SrFeIrP₂ in I-4m2
functional: PBEsol
elastic modulus C33: 103.5 GPa
elastic modulus C44: 34.85 GPa
Hill-averaged Poisson ratio: 0.269
polycrystalline longitudinal sound velocity: 4.748 km/s
polycrystalline shear wave velocity: 2.668 km/s
Debye temperature (elastic): 342.7 K

Rh₅Cd in P4/mmm, uniaxial [110] strain of -1.2%
functional: PET-OMAD-S (machine-learned potential)
remark: without LO-TO splitting
maximum zone-center phonon frequency (no LO-TO splitting): 237 cm⁻¹

ordered GaAs₀.₆Sb₀.₄ in R3m
functional: PET-OMAD-S (machine-learned potential)
average lattice thermal conductivity at 300 K: 16.44 W/(m·K)
lattice contribution to the thermal conductivity normal to the c axis at 300 K: 17.82 W/(m·K)
mean κ_lat of the monoisotopic crystal at T = 300 K: 16.71 W/(m·K)

SrAu2Te2 in I4/mmm
functional: r2SCAN
density: 9.025 g/cc
average nearest-neighbor distance ⟨d_NN⟩: 3.031 Å
a: 4.232 Å
unit-cell parameter c: 15.14 Å
average distance from the Au site to its 8 nearest neighbors: 2.956 Å

MgSc₂In in Pmmm
functional: HSE06
density of states within about 0.2 eV of the Fermi energy: 0.504 states/eV per atom
arithmetic mean of the Voigt and Reuss shear moduli: 45.84 GPa
modulus of elasticity (Hill average): 110.3 GPa
Hill-averaged Poisson ratio: 0.203
polycrystalline longitudinal sound velocity: 5.420 km/s
polycrystalline shear wave velocity: 3.308 km/s

ordered Mn₃In₀.₅Ga₀.₅C in Fm-3m
functional: LDA
density of states within about 0.4 eV of the Fermi energy: 1.090 states/eV per atom
spin polarization ratio near the Fermi energy: -33.29 %
highest spin magnetic moment among all atomic sites: 2.046 Bohr magnetons

CsKAsH in P3m1
functional: BEEF-vdW
enthalpy of formation: -0.31 eV atom⁻¹

NbW in Fd-3m, -3% uniaxial strain along [001]
functional: PET-OMat-S (machine-learned potential)
lowest Γ-point phonon frequency excluding acoustic modes (imaginary reported as negative): 159.8 cm⁻¹

ordered AlP₀.₄As₀.₆ in I-4m2, at 6 GPa
functional: PBEsol
mean atomic volume: 20.4 Å^3/atom

CuGaC4N4 in P-43m, -0.75% uniaxial strain along [111]
functional: PET-OMat-S (machine-learned potential)
mean atomic volume: 20.1 Å^3/atom

tetragonal PbTiO3 in P4mm, +4.5% shear strain between [110] and [001]
functional: PBEsol
remark: doubtful: it relaxed to a cell whose proportions differ from the given one's by over 8%
energy relative to the unstrained structure: 4.499 meV per atom
shear stress component: 2.579 GPa

ordered Zn₀.₂₅Cd₀.₇₅Te in R3m
functional: r2SCAN
density: 5.648 g/cc
average nearest-neighbor distance ⟨d_NN⟩: 2.766 Å
a: 4.554 Å
unit-cell parameter c: 44.85 Å
average distance from the Zn site to its 4 nearest neighbors: 2.717 Å

CdTi₅ in P-6m2, at 10 GPa
functional: PBEsol
calculated energy band gap: 0.00 eV

TiRuO3 in R-3
functional: r2SCAN
remark: without LO-TO splitting
maximum zone-center phonon frequency (no LO-TO splitting): 620 cm⁻¹

CuGeF₆ in P-1
functional: evGW@r2SCAN
calculated energy band gap: 9.33 eV

MgPb2SnTe4 in C2/m
functional: LDA
remark: doubtful: the gap is so narrow that the bands may be inverted
reciprocal of the direction-averaged inverse hole effective mass: 0.118 m_0

Ti₂Rh₃Au in P2/m
functional: r2SCAN
density of states within about 0.4 eV of the Fermi energy: 0.624 states/eV per atom
maximum phonon frequency at Γ (simulation cell): 289.1 cm⁻¹

H₄SnP₂F₂ in C2/m, -3% biaxial (001) strain at constant perpendicular cell length
functional: PET-OMAD-S+D3(BJ) (machine-learned potential)
remark: without LO-TO splitting
maximum zone-center phonon frequency (no LO-TO splitting): 2424 cm⁻¹

WMoSn in I4/mmm
functional: CHGNet 0.3.0 (machine-learned potential)
remark: doubtful: it relaxed to a cell whose proportions differ from the given one's by over 8%; without LO-TO splitting
maximum zone-center phonon frequency (no LO-TO splitting): 180 cm⁻¹

Cs2MoCl4Br2 in I4/mmm
functional: PBEsol+DMFT
largest local d moment surviving at long times in the paramagnet: 1.874 Bohr magnetons
maximum instantaneous local moment of a d shell: 2.279 Bohr magnetons

NiAs-type aluminum arsenide in P6₃/mmc, -1.2% (0001) biaxial strain
functional: r2SCAN
strain along the (0001) plane normal: 1.062 %

MgBeZn₂Te₄ in P3m1
functional: r2SCAN
reciprocal of the direction-averaged inverse hole effective mass: 0.364 m_0

Heusler NbRu2Ga in Fm-3m
functional: PBEsol
mean atomic volume: 14.4 Å^3/atom

ZrPd₃Au₂ in Cmmm, -2% (001) biaxial strain
functional: MACE-MPA-0 (machine-learned potential)
energy relative to the unstrained structure: 8.319 meV per atom
average in-plane stress (tensile positive): -4.122 GPa

ZrNbAs in I4/mmm, -0.8% (001) biaxial strain
functional: PET-OMAD-S (machine-learned potential)
lowest Γ-point phonon frequency excluding acoustic modes (imaginary reported as negative): 96.76 cm⁻¹

KRbMg2Bi2 in P4mm
functional: PBEsol
effective mass of electrons: 0.06 m_0

LaY₃Pd₄O₁₀ in Pm, -2.4% (001) biaxial strain
functional: PET-MAD-S 1.6 (machine-learned potential)
mean atomic volume: 12.6 Å^3/atom

MgZrTiO₅ in Cmc2₁, at 8 GPa
functional: rigid-ion Morse (force field)
mean atomic volume: 12.2 Å^3/atom

SrCdO₂ in Pnma
functional: PBEsol
remark: doubtful
static dielectric constant: 16.4

Ga6As5Sb in P-4m2
functional: r2SCAN
mean atomic volume: 23.7 Å^3/atom

wurtzite indium antimonide in P6₃mc, [0001], [1-100] shear strain component = +4.5%
functional: SevenNet-0 (machine-learned potential)
energy relative to the unstrained structure: 2.599 meV per atom
shear stress component: 0.500 GPa

MnGa2Se4 in I-4
functional: HSE06
a: 5.747 Å
unit-cell parameter c: 10.85 Å
density: 4.729 g/cc
average nearest-neighbor distance ⟨d_NN⟩: 2.444 Å
shortest center-to-vertex distance in the Se coordination polyhedron: 2.423 Å
largest Se–ligand distance in the first coordination shell: 2.571 Å
lab value: a = 5.676, c = 10.76 Å (diffraction)